Calculations on Ti3Ir2ZnO (Fd-3m) with DFT-r2SCAN yield a computed band gap of 0.00 eV.
Calculations on In3S2 (C2/m, #12) with DFT-r2SCAN yield a formation energy from the elements of -0.52 eV atom⁻¹.
With DFT-r2SCAN, we obtain for ordered Sn3Sb0.5As3.5 (R-3, #148) a bulk elastic modulus of 72 GPa.
With DFT-r2SCAN, we obtain for the (131) surface of PrFeN2 (Cmcm) a γ_surf of 1.47 J m⁻².
Calculations on MgPTe3 (R-3, #148) with DFT-r2SCAN yield a formation energy from the elements of -0.39 eV atom⁻¹.
With DFT-r2SCAN, we obtain for LaBiHf2O7 (P3121) a bulk elastic modulus of 121 GPa.
Calculations on half-Heusler TiNiSn (F-43m) with strained cells' levels (r2SCAN, without spin-orbit coupling) yield an electron DP constant of 0.5 eV.
Calculations on LaAuIn4 (Cmcm, #63) with DFT-r2SCAN yield a total magnetic moment per atom of 0.00 μB/atom.
With derived from displacements and Berry phases for the dielectric response (r2SCAN+U), we obtain for La2Gd2Cu2TiO10 (P21/c, #14) a mean polar phonon frequency of 56 cm⁻¹.
With phonons at Γ and the response to a field (r2SCAN+rVV10), we obtain for In4SnTe4 (I-4, #82) (temperature: 600, bands: hse06, carriers: electrons, doping: 19) a static dielectric constant used in AMSET of 13.6 and an effective polar optical phonon energy of 17 meV.
Calculations on ordered Ge0.75Si0.25 (P-4m2, #115) with DFT-HSE06 yield a formation energy from the elements of 0.01 eV atom⁻¹.
With DD-RSH-CAM with spin-orbit coupling, we obtain for ordered Mg0.2Cd0.8S (I-4, #82) a computed minimum direct energy gap less the fundamental gap with the dielectric-dependent range-separated hybrid DD-RSH-CAM of 0.00 eV.
Calculations on WO3 (tungsten trioxide) (P6, #168) with DFT-r2SCAN yield a volume per atom of 14.3 Å3/atom. Experiment gives WO3 (P21/c) a volume of 13.24 Å³/atom (diffraction).
Calculations on BeAlSiO3N (P21/m, #11) (temperature: 300, grain: 20) with DFT-r2SCAN yield a lattice thermal conductivity along the c axis at 300 K (BTE, r2SCAN) of 56.37 W/m·K.
Calculations on Li2Sr4(O2)5 (C2/m) with r2SCANh yield a computed band gap of 4.58 eV.
Calculations on Co3NiSi8 (Pm-3m, #221) with DFT-r2SCAN yield a bulk elastic modulus of 195 GPa.
With DFT-r2SCAN, we obtain for Ta2Mo4C3N3 (Cm, #8) a volume per atom of 10.4 Å3/atom.
Calculations on TaFeRuIn (F-43m) with r2SCAN+rVV10 yield a modulus of elasticity in shear of 79 GPa and a Young's modulus (Y) of 205 GPa.
Calculations on LuSc7O4 (R3m, #160) with DFT-r2SCAN yield a formation energy from the elements of -2.03 eV atom⁻¹.
Calculations on BaMgZn4(10-12) surface (P6/mmm, #191) with DFT-r2SCAN yield a γ_surf of 0.78 J m⁻².
With optB86b-vdW, we obtain for TaSe2 (tantalum diselenide) (R-3m, #166) a volume per atom of 23.8 Å3/atom. As measured, TaSe2 (P63/mmc) has a volume of 21.58 Å³/atom (diffraction).
Calculations on CaGd2BeAl2Si2O12 (I41/acd) with DFT-HSE06 yield a computed band gap of 5.32 eV.
Calculations on LiPd2Cu2 (I4/mmm, #139) with phonons alone in r2SCAN, at 300 K yield an electron mean free path at 300 K of 34.7 nm.
With r2SCAN+rVV10, we obtain for Y5GeTe4 (I4/m, #87) an energy width ΔE of the transparent range above the lowest plasmon resonance of 0.00 eV, a hyperbolic bandwidth of 0.00 eV, a chroma √(a*² + b*²) of 4, a lightness L* of 61, a color coordinate a* of -4 and a CIELAB b* of 1.